Calculations on neutral antisite Sc on the Cu sublattice in tetragonal ScTiCu4Al2 (P4/mmm) (calculated in a cell of 32 atoms) with HSE06 yield an electronic density of states near the Fermi level (within about 0.4 eV) of 0.318 states/eV per atom. Calculations on TiIrZn2 (F-43m) with PET-MAD-S 1.6 (machine-learned potential) yield a frequency of the lowest Γ-point optical mode (negative values denote imaginary frequencies) of 119.5 1/cm. Calculations on neutral antisite Ni on the Ru sublattice in orthorhombic RuNiCu2Al4 (Amm2) (calculated in a cell of 32 atoms) with HSE06 yield an electronic density of states near the Fermi level (within about 0.4 eV) of 0.252 states/eV per atom. Calculations on neutral F in an interstitial position in trigonal Hf4TaSe5Te5 (P3m1) (calculated in a cell of 45 atoms) with rev-vdW-DF2 (remark: doubtful: the cells may differ in a second way, such as a distortion that only some of them made, so their differences needn't come from the stated change) yield an electronic density of states near the Fermi level (within about 0.4 eV) of 0.274 states/eV per atom. Calculations on rhombohedral SrCa2Zn2Si2 (R-3m) with PBEsol yield a V/N of 25.5 Å3/atom. Calculations on Cl substituting for S (site 1 of 4) in trigonal Hf3Zr2S8Te2 (P-3m1) (1 in every 32 substituted) with r²SCAN+D3(BJ) yield an energy of substitution of -0.01 eV. Calculations on tetragonal Fe5Pt3Ni2 (P4/mmm) with LDA yield an electronic density of states near the Fermi level (within about 0.4 eV) of 0.874 states/eV per atom, a spin polarization P close to the Fermi level of -41.75 % and a maximum spin magnetic moment on a single atom of 2.749 Bohr magnetons. Calculations on the (100) surface of tetragonal VRuNiGa (I-4m2) (film 3.8 angstroms in thickness) with PBEsol yield an E_vac − E_F of 4.73 eV. With HSE06, we obtain for a neutral N vacancy (site 2 of 5) in triclinic Zr5V2C2N5 (P1) (calculated in a cell of 28 atoms) (remark: doubtful: the cells may differ in a second way, such as a distortion that only some of them made, so their differences needn't come from the stated change) an electronic density of states near the Fermi level (within about 0.4 eV) of 0.279 states/eV per atom. Calculations on B substituting for C in WC-type molybdenum monocarbide (1 in every 18 substituted) with HSE06 yield an energy of substitution of 0.77 eV. Calculations on the (100) surface of Ag2GeS2Te (Imm2) (4.1 Å film) with SG4 yield a calculated energy gap of 1.51 eV. With HSE06, we obtain for TlSe-type InGaTe2 a calculated energy gap of 0.22 eV. Calculations on the (100) surface of tetragonal MnIr2Co (I-4m2) (film 7.3 angstroms in thickness) with PBEsol (remark: doubtful) yield a mean nearest-neighbour distance of 2.514 Å, a slab thickness d between the centres of the outermost atoms of 5.610 Å and a smallest interatomic separation of 2.452 Å. Calculations on monoclinic KHfO3 (C2/c) with HSE12s yield a calculated energy gap of 5.82 eV. Calculations on a 2D sheet of rhombohedral cadmium diiodide (CdI2) (R-3m) (layer count 1) with LDA yield an electron affinity χ of 3.94 eV. With BEEF-vdW, we obtain for a substitutional Pd dopant in α-titanium (P63/mmc) (1 in every 36 substituted) an electronic density of states near the Fermi level (within about 0.4 eV) of 1.347 states/eV per atom. With HSE06, we obtain for Ni substituting for Zn in ilmenite-type zinc metasilicate (R-3) (1 in every 8 substituted) (remark: doubtful: it includes the strain energy of another functional's geometry) an energy of substitution of -0.01 eV. Experimentally, AgBiOSe (P4/nmm) has a band gap of 0.96 eV (powder, optical characterization). With r²SCAN, we obtain for tetragonal AgBiOSe (P4/nmm) a calculated max. energy gap near E_F of 0.745 eV and a calculated electronic gap between occupied and empty levels of 0.745 eV. With WC, we obtain for a neutral Pd vacancy (8-fold site) in LaPd2Al4Si (P4/nmm) (32-atom cell) an electronic density of states near the Fermi level (within about 0.4 eV) of 0.380 states/eV per atom. Calculations on the (001) surface of tetragonal TiPd4 (I4/m) (film 5.8 angstroms in thickness) with PBEsol yield an electronic density of states near the Fermi level (within about 0.2 eV) of 0.730 states/eV per atom. With r²SCAN+SOC, we obtain for a neutral Zn-on-Au antisite in Nb4AuZnC2 (P-6m2) (32-atom cell) an electronic density of states near the Fermi level (within about 0.4 eV) of 0.447 states/eV per atom. With HSE06, we obtain for Si substituting for C in eitelite Na2MgC2O6 (1 in every 8 substituted) a calculated max. energy gap near E_F of 6.422 eV and a calculated electronic gap between occupied and empty levels of 6.422 eV. Calculations on monoclinic Ag3TeS3 (P21/m) with HSEsol yield an electronic density of states near the Fermi level (within about 0.4 eV) of 0.181 states/eV per atom. Calculations on the (010) surface of orthorhombic Pt2B (Pnnm) (film 13.9 angstroms in thickness) with vdW-DF3-opt1 yield an E_vac − E_F of 5.31 eV. Calculations on the (110) surface of V4W3Cr (P4/mmm) (8.5 Å film) with PBEsol yield an E_vac − E_F of 4.84 eV. With PBEsol, we obtain for tetragonal Sr4SbAsBr2 (I-4m2) a polycrystalline transverse sound velocity of 2.050 km/s, an elastic Debye temperature θ_D of 210.2 K and a direction-averaged hole mass m_h (harmonic mean) of 0.433 mₑ. Calculations on orthorhombic Cd3Se2Te (Fdd2) with HSE06 yield a V/N of 31.0 Å3/atom. With vdW-DF-cx, we obtain for Se substituting for S (site 4 of 4) in monoclinic Sc5S7 (C2/m) (1 in every 21 substituted) an electronic density of states near the Fermi level (within about 0.4 eV) of 0.258 states/eV per atom. Calculations on a (010) film of CaPtGa2 (about 10 Å thick) with HISS yield an electronic density of states near the Fermi level (within about 0.2 eV) of 0.345 states/eV per atom. With PBEsol, we obtain for Cr3Si-type Mo3Sn an electronic density of states near the Fermi level (within about 0.4 eV) of 0.576 states/eV per atom. With PBEsol, we obtain for monoclinic La2Cs2SeSTe2 (Pm) an enthalpy of mixing ΔH_mix from the R3m end members LaCsSeTe and LaCsSTe of 1.457 meV per atom. Calculations on a (11-20) film of PtFeO2 (about 8 Å thick (on the ordered crystal's own axes), with Cr for the outermost Fe) with PBEsol yield a mean nearest-neighbour distance of 1.910 Å, an out-of-plane distance between the outermost atoms of 6.997 Å and a first-neighbor distance from a substitutional site to the film's host atoms of 1.867 Å.